Simulation summary

According to hybrid DFT (HSE06), Ba$_2$AgAuSb$_2$ (space group Pc) has a calculated min. direct gap of 0.494 eV.
According to hybrid DFT (HSE06), 2H-VS$_2$ (remark: doubtful) has a calculated band gap E$_g$ of 0.66 eV.
According to hybrid DFT (HSE06), Rh$_2$ZnIn (space group P4/mmm) (-1% (110) biaxial strain) (remark: without LO-TO splitting) has a highest phonon wavenumber at q = 0 (without LO–TO splitting) of 218 cm-1.
According to hybrid DFT (HSE06), Nb$_2$RuAl$_3$ (space group R-3m) has a D(E) averaged from about 0.2 eV below to about 0.2 eV above E$_F$ of 0.612 states/eV per atom, a modulus of rigidity (Hill average) of 96.67 GPa, a polycrystalline Young's modulus (Hill) of 246.4 GPa, a C11 of 283.9 GPa, a C12 of 106.9 GPa and a C13 of 136.0 GPa.
At the DFT-PBEsol level, SiGe$_3$ (space group R3m) (+1.5% (0001) biaxial strain) shows an average volume per atom of 22.6 Å3/atom.
At the LDA (VWN) level, HfTi$_3$N$_4$ (space group Pmmm) shows a D(E) averaged from about 0.2 eV below to about 0.2 eV above E$_F$ of 0.391 states/eV per atom.
At the hybrid DFT (HSE06) level, Zn3Ga5 (space group R-3m) shows a D(E) averaged from about 0.2 eV below to about 0.2 eV above E$_F$ of 0.242 states/eV per atom.
According to DFT (r2SCAN), NaTlFe2S4 (space group Cm) (remark: not the ground state; doubtful) has a D(E) averaged from about 0.4 eV below to about 0.4 eV above E$_F$ of 0.757 states/eV per atom and an ω$_{max}$(Γ) of the simulation cell of 441.9 cm-1.
According to rev-vdW-DF2, 1T-NbTe2 (space group P-3m1) (-1.5% uniaxial strain along [1-100], other dimensions held) (remark: without LO-TO splitting) has a highest phonon wavenumber at q = 0 (without LO–TO splitting) of 255 cm-1. Measurements on unstrained NbTe2 (monoclinic distorted 1T, C2/m) find a highest zone-centre phonon of 254.1 cm⁻¹ (Raman spectroscopy).
According to MS1, cubic BAs (space group F-43m) has a calculated band gap E$_g$ of 1.63 eV. In the lab, it shows a band gap of 1.82 eV (cubic (zinc blende), single crystal, 300 K, UV-visible absorption).
At the r2SCAN+D3(BJ)+SOC level, MgZn$_2$SeTe$_2$ (space group Imm2) shows an average volume per atom of 27.5 Å3/atom.
At the DFT (LDA) level, BaHgAsH (space group P4/nmm) (-1% (001) biaxial strain) shows a D(E) averaged from about 0.2 eV below to about 0.2 eV above E$_F$ of 0.120 states/eV per atom, a ΔE vs. the undeformed cell of 0.814 meV atom⁻¹ and a direction-averaged in-plane stress σ$_{ip}$ (positive for tension) of -0.567 GPa.
At the PET-OMat-S (machine-learned potential) level, Sc$_3$Ni$_2$Zn (space group P4/mmm) (+2.4% (100) biaxial strain) shows a ΔE vs. the undeformed cell of 7.517 meV atom⁻¹ and a direction-averaged in-plane stress σ$_{ip}$ (positive for tension) of 2.931 GPa.
At the PET-OMAD-S (machine-learned potential) level, Zr$_3$TaN (space group Pm-3m) shows an average volume per atom of 17.6 Å3/atom.
At the DFT (r2SCAN) level, AgInAt$_4$ (space group I-4) (+1.6% (001) biaxial strain) shows a relative change in the (001) interplanar spacing of -1.793 %.
According to PET-OMAD-S+D3(BJ) (machine-learned potential), CdTiTeO$_6$ (space group P312) has a modulus of rigidity (Hill average) of 49.01 GPa, a polycrystalline Young's modulus (Hill) of 130.1 GPa, a C11 of 252.8 GPa, a C12 of 132.4 GPa, a C13 of 78.12 GPa and a C33 of 133.7 GPa.
At the AM05 level, ZrCoNiSi$_2$ (space group I-4m2) (ε_[001] = +2%, uniaxial) shows a magnetic moment of 0.00 Bohr magnetons per atom.
At the DFT (r2SCAN) level, Pb$_3$Sn$_2$SeTe$_4$ (space group I4mm) shows a ΔE$_f$ of -0.43 eV atom⁻¹.
At the hybrid DFT (HSE06) level, CsKAgSb (space group P2$_1$/m) (-2.4% (001) biaxial strain) shows a lowest q = 0 optical phonon frequency ν$_{opt}$ (minus sign if imaginary) of 41.45 cm-1.
According to PET-OMat-S (machine-learned potential), GdNi4Sn (space group Cmmm) has a bulk modulus B of 127 GPa.
According to DFT (r2SCAN), Hf2V3Cu (space group R-3m) has a ρ of 10.06 g/cc, an avg. NN distance r$_{NN}$ of 2.670 Å, a cell parameter a of 5.017 Å, a c-axis lattice parameter of 13.02 Å and a mean distance d$_{avg}$ of the 12 nearest atoms from the Cu site of 2.777 Å.
According to PET-OMat-S+D3(BJ) (machine-learned potential), SrLi$_2$GeS$_2$Se$_2$ (space group C2) (-1% (001) biaxial strain) has a ΔE vs. the undeformed cell of 1.247 meV atom⁻¹ and a direction-averaged in-plane stress σ$_{ip}$ (positive for tension) of -0.920 GPa.
At the PET-MAD-S 1.6+D3(BJ) (machine-learned potential) level, Hf$_2$SnS$_5$Te (space group P1) shows a lowest q = 0 optical phonon frequency ν$_{opt}$ (minus sign if imaginary) of 58.12 cm-1.
According to DFT-PBEsol, HfNb$_3$Ti$_2$N$_6$ (space group P3m1) has an electrical resistivity at 300 K of 61.6 micro-ohm cm.